Computed values

tetragonal Cl4Na2Ni in I4_1/amd, No. 141 ((001)-plane biaxial strain: +1.5%) was studied in PET-OMat-S (machine-learned potential), where its energy relative to the unstrained cell equals 0.868 meV/atom and its mean in-plane stress, positive in tension equals 0.349 GPa.
rhombohedral ordered Ge0.25Sn0.75C in R3m, No. 160 (P = 15 GPa) was studied in MACE-MPA-0 (machine-learned potential), where its volume equals 13.5 Å³/atom.
tetragonal Au8O3S in P-42m, No. 111 (+1.6% (001) biaxial strain, out-of-plane dimension fixed) was studied in LDA, where its hole mass (harmonic mean over directions) equals 0.710 m_e.
Within RPBE, B1 hafnium(IV) carbide ((001)-plane biaxial strain: +1%) (remark: without LO-TO splitting) is found to have a highest zone-center phonon of 433 cm-1.
As measured, RuTa (Pm-3m) has a volume of 16.19 Å³/atom (diffraction). B2 RuTa in Pm-3m, No. 221 was studied in MS2, where its volume equals 15.5 Å³/atom.
tetragonal As2Ga4NP in I-4, No. 82 ((001)-plane biaxial strain: +2%) was studied in PBEsol (remark: doubtful: the gap is so narrow that the bands may be inverted), where its hole mass (harmonic mean over directions) equals 0.077 m_e.
Measurements on AlN (F-43m) find a band gap of 5.34 eV (zinc blende, indirect). zinc-blende aluminium nitride was studied in GW (G0W0@PBE), where its calculated band gap equals 4.63 eV.
orthorhombic GeO8Zr3 in Immm, No. 71 (uniaxial [010] strain of +2%) was studied in GW (G0W0@PBE), where its calculated smallest direct gap equals 3.447 eV.
Within PBEsol, hexagonal ordered W0.5Mo0.5Co3 in P-6m2, No. 187 ((0001)-plane biaxial strain: -1%) is found to have a strain normal to the (0001) plane of 0.605 %.
In the lab, CdCl2 (R-3m) shows a volume of 24.94 Å³/atom (diffraction). cubic cadmium dichloride in Fm-3m, No. 225 was studied in PBE+D3(BJ), where its volume equals 23.0 Å³/atom.
Within PBEsol0, B20 cobalt monosilicide in P2_13, No. 198 (+1% (001) biaxial strain, out-of-plane dimension fixed) is found to have a calculated band gap of 0.80 eV.
Within r²SCAN, a nanosheet of ordered MoS0.5Se1.5 (uniaxially strained by +4% along a shortest lattice vector) (remark: doubtful) is found to have an ionization potential of 5.54 eV.